{"compound": "ZnSb2", "space_group": "I4122, #98", "method": "r²SCAN+rVV10", "shear modulus [GPa]": 22, "Young's modulus [GPa]": 56}
{"compound": "CsCuTeSe3", "space_group": "P213, #198", "method": "r²SCAN", "ρ [g/cm^3]": 4.24, "ΔE vs. competing phases [meV/atom]": 4, "crystal binding energy relative to isolated atoms [eV/atom]": 2.93}
{"compound": "InWO4", "space_group": "Pnma, #62", "method": "r²SCAN", "E_f [eV/atom]": -2.02}
{"compound": "LiSr6Ga6TaO18", "space_group": "R-3", "method": "r²SCAN", "magnetic moment [Bohr magnetons per atom]": 0.00}
{"compound": "LiMnAlF6", "space_group": "P321", "method": "r²SCAN+U", "E_f [eV/atom]": -3.44}
{"compound": "Zr3NiRuRhIn3", "space_group": "P-6, #174", "method": "anisotropic Eliashberg theory in r²SCAN", "r2SCAN superconducting critical temperature from the anisotropic Eliashberg equations [K]": 5.4}
{"compound": "FeRu3Si4", "space_group": "R-3m, #166", "method": "r²SCAN", "300 K resistivity of 8-nm-wide square nanowires calculated with the r²SCAN functional [μΩ·cm]": 27.7}
{"compound": "Sc2Mg6N", "space_group": "R-3m, #166", "method": "r²SCAN", "remark": "the magnetic order is undecided", "max. atomic moment [μ_B]": 0.15, "spontaneous magnetization [T]": 0.05, "magnitude of the spin polarization at the Fermi level [%]": 1, "energy by which FM order is favored over the best competing order [meV per magnetic atom]": -1}
{"compound": "NaMo2N3", "space_group": "P63/mmc, #194", "method": "r²SCAN+rVV10", "E_f [eV/atom]": -0.71}
{"compound": "MgMoO4", "space_group": "P21/m", "method": "r²SCAN+U", "calculated electronic band gap [eV]": 3.51, "experiment": "MgMoO4 (C2/m): optical gap 4.97 eV (the energy at which the edge's Urbach tails converge, from 100 to 500 K, by optical absorption, on a single crystal)"}
{"compound": "Tl3SbS3", "space_group": "R3m, #160", "method": "r²SCAN+rVV10", "magnetic moment [Bohr magnetons per atom]": 0.00}
{"compound": "CoGaGe", "space_group": "F-43m", "method": "r²SCAN", "E_f [eV/atom]": -0.06}
{"compound": "Nb3MoC4", "space_group": "Cmmm, #65", "method": "r²SCAN", "ρ [g/cm^3]": 7.96, "ΔE vs. competing phases [meV/atom]": 80, "crystal binding energy relative to isolated atoms [eV/atom]": 7.37, "Fermi-level density of states [per eV per atom]": 0.35}
{"compound": "Mg5HfO4(BO3)2", "space_group": "P2/m, #10", "method": "r²SCAN", "average volume per atom [Å3/atom]": 10.0}
{"compound": "BaSn7S8", "space_group": "Cm", "method": "r²SCAN+rVV10", "ρ [g/cm^3]": 4.92, "ΔE vs. competing phases [meV/atom]": 18, "crystal binding energy relative to isolated atoms [eV/atom]": 3.95}
{"compound": "Mg2HgZnSb4", "space_group": "P21, #4", "system": "temperature: 300", "method": "r²SCAN", "κL along c at room temperature (r2SCAN-BTE) [W/(m K)]": 0.61}